DFT results

DD-r²SCANH run on B4AsP3 in Cm finished: calculated electronic band gap = 1.78 eV
OFR2 run on PtNiGeSi in Pmc2_1 finished: calculated electronic band gap = 0.00 eV
vdW-DF-cx run on Ti4GeC2Sb in P-6m2 finished: calculated electronic band gap = 0.00 eV
LDA+SOC run on Co2Pt2IrAl in P4mm, in the unit cell of Co2Pt2NiAl finished: calculated electronic band gap = 0.00 eV
HSE12 run on IrNiCuAl3 in P4mm finished: calculated electronic band gap = 0.00 eV
SCAN+rVV10 run on indium arsenate (InAsO4) in I4_1/a, in the unit cell of BiAsO4 finished: calculated electronic band gap = 0.83 eV
DFT (LDA) run on Cd5HgTe6 in P3m1 finished: calculated electronic band gap = 0.34 eV
DFT-HSE06 run on Li2GeMoN4 in I-4 finished: calculated electronic band gap = 2.84 eV
DFT-PBEsol run on ordered PbSe0.5Te0.5 in Pmmn finished: calculated electronic band gap = 0.00 eV [measured: PbSe0.5Te0.5 (alloy, Fm-3m): band gap 0.3 eV (300 K, optical gap)]
DFT-r2SCAN run on TlGaAlP3 in P3m1, on the lattice of InGaAlP3 finished: calculated electronic band gap = 1.00 eV
LDA (VWN) run on TeSe2 in R-3m, ε_biax = +2% in the (0001) plane finished: calculated electronic band gap = 0.00 eV
DFT-PBEsol run on TaNb2Ga in P4/mmm finished: calculated electronic band gap = 0.00 eV
DFT-HSE06 run on Al2BAs3 in I-4m2, under an applied pressure of 4 GPa finished: calculated electronic band gap = 1.48 eV
DFT (LDA) run on K2AgOBr in P4/mmm, on the lattice of K2NaOBr finished: calculated electronic band gap = 0.47 eV
PBEsol+DMFT run on CoRhFeGa in Pmmm finished: calculated electronic band gap = 0.00 eV
DD-r²SCANH run on Zn3Ga2Se6 in R3 finished: calculated electronic band gap = 2.62 eV
DFT-r2SCAN run on ordered In0.25Ga0.75N in Pmm2 finished: calculated electronic band gap = 1.26 eV [measured: In0.25Ga0.75N (alloy, P63mc): band gap 2.55 eV (film, 105 nm, 295 K, optical transmission)]
GW (G0W0 from r²SCAN) run on ordered Mg0.2Zn0.8S0.6Se0.4 in R3m, +1.2% [1-100] uniaxial strain finished: calculated electronic band gap = 2.95 eV
DFT-HSE06 run on calcium oxide (CaO), +0.8% [110] uniaxial strain finished: calculated electronic band gap = 5.29 eV [measured: unstrained CaO (NaCl type, Fm-3m): band gap 7.0 eV (approximate value)]
DFT-HSE06 run on Ba2SrW2O9 in R-3m finished: calculated electronic band gap = 4.12 eV
DFT-HSE06 run on Hf2N2Se in P6_3/mmc, (0001) biaxial strain, ε∥ = +1.5%, ε⊥ = 0 finished: calculated electronic band gap = 1.47 eV
LAK run on InZn5 in P4/mmm finished: calculated electronic band gap = 0.00 eV
DFT-HSE06 run on ordered Sn0.25Si0.375Ge0.375 in Pm, +2% [001] uniaxial strain finished: calculated electronic band gap = 0.39 eV
DFT-HSE06 run on In3Ga2AlAs6 in P-4m2 finished: calculated electronic band gap = 0.97 eV